First-principles data

Calculations on antifluorite Li₂O with MACE-MPA-0 (machine-learned potential) yield a volume per atom of 8 A^3/atom. In experiments on Li2O (Fm-3m), the volume is 8.26 Å³/atom (diffraction).

Calculations on a (110)-oriented film of CdSr (thickness ~11 Å, Ba replacing the outermost Sr atoms) with PBEsol yield a theoretical band gap of 0.0 eV.

With PBE+rVV10L, we obtain for HfO₈Zr₃ (I4̄2m) (remark: doubtful: it includes the strain energy of another functional's geometry) an energy relative to the composition-weighted average of HfO₂ and ZrO₂ in their P42/nmc forms of 0.485 meV per atom.

Calculations on neutral V(Ge) in tetragonal GeO₂ (simulation box of 24 atoms) with LDA (remark: doubtful: the moment doesn't fit the electron count, so bands are partly filled on this k-mesh) yield a total magnetic moment per cell of 3.657 μB and a largest local spin magnetic moment μ_spin of 0.356 μB.

With SevenNet-l3i5 (machine-learned potential), we obtain for a B2 AlPt(110) slab (4.3 Å thick film) a surface energy per unit area of 1.0 J m⁻².

Calculations on WMo2C3 (Cm) with PET-OMat-S (machine-learned potential) yield a bulk modulus K of 355 GPa.

Calculations on a (11-20) film of CdSiAs2 (about 8 Å thick (on the ordered crystal's own axes), with Bi for the outermost As) with HSEsol yield a theoretical minimum direct energy gap of 0.912 eV.

With SCAN, we obtain for Zr substituting for Al in alpha-Al2O3 (R-3c) (1 in 16) a total magnetic moment per cell of 1 μB and a largest local spin magnetic moment μ_spin of 0.719 μB.

Calculations on neutral Ge(Rh) in B20-type GeRh (simulation box of 32 atoms) with TPSS yield a mean density of states in a window of roughly ±0.4 eV centred on E_F of 0.382 states/eV per atom.

With PET-MAD-S 1.6 (machine-learned potential), we obtain for Cd2NF (R-3m) a ΔE_f of -0.6 eV atom⁻¹.

Calculations on Ge₂SSe (P2₁/m) with LAK yield an electron effective mass of 0.32 mₑ.

Calculations on the (100) surface of TiNbO4 (I-4m2) (5.9 Å film) with PBE yield a surface energy per unit area of 0.6 J m⁻².

With PBEsol, we obtain for PtNiSi2 (P4mm) a mean density of states in a window of roughly ±0.2 eV centred on E_F of 0.254 states/eV per atom and an avg. Fermi velocity v_F of 5.726 10⁵ m/s.

With rVV10, we obtain for a 2D sheet of Se₄SnTi (P2/m) (1L) a cleavage energy of 0.4 J m⁻².

Calculations on AsNbO₅ (P4/nmm) with HSE06 yield a theoretical width of the largest electronic gap close to E_F of 5.035 eV and a theoretical occupied-unoccupied gap of 5.035 eV.

With r²SCAN, we obtain for a ClK(001) slab (15.6 Å thick film) a conduction band minimum below the vacuum level of 0.7 eV. In the lab, ClK (Fm-3m) shows an electron affinity of 0.38 eV (single crystal, additively coloured crystal with K colloids, 300-450 C, assuming metal work function 2.2 eV, electronic conductivity temperature dependence).